Calculated properties

formula  space group  case  functional  volume [Å³ per atom]  measured
Ir3Co4Rh  P4mm  pressurized to 6 GPa  DFT-PBEsol  12.0  -
Al3Te2Se2  C2/m  biaxially strained by +1.5% in the (100) plane  WC  24.0  -
HfTiGe  P-62m  +1% [11-20] uniaxial strain  DFT-r2SCAN  17.7  -
Sr4PdAu3  Pmm2  -  DFT-r2SCAN  29.0  -
alpha-As2Te3  C2/m  -1.6% biaxial strain in the (100) plane  HSE06+D3  28.0  unstrained As2Te3 (C2/m): volume = 28.47 Å³/atom (diffraction)
In2Al5As4Sb3  R3m  -0.75% uniaxial strain along [0001]  DFT-r2SCAN  27.0  -
Ir3Pd2  I4/mmm  -  DFT-r2SCAN  14.5  -
Ta2NbW5  Amm2  -  DFT-PBEsol  16.3  -
beryllium diphosphide  P21/c  -  DFT-PBEsol  16.0  -
Al7P6Sb  Cm  pressurized to 1 GPa  MACE-MPA-0 (machine-learned potential)  21.5  -
YCd3  Cmcm  pressurized to 2 GPa  DFT-r2SCAN  23.8  YCd3 (Cmcm) at ambient pressure: volume = 23.13 Å³/atom (diffraction)
chalcopyrite CuBSe2  -  biaxially strained by +1% in the (100) plane  DFT-r2SCAN  17.1  -
Ba2CaSb2  P-3m1  -  HSE12  41.0  -
Ta3Al4  I4/mmm  -  DFT-r2SCAN  16.8  -
Rh3AgCu2Al2  Pmmm  -  DFT-HSE06  13.4  -
Mg4RhPd2Ag  R-3m  -  vdW-DF3-opt2  16.0  -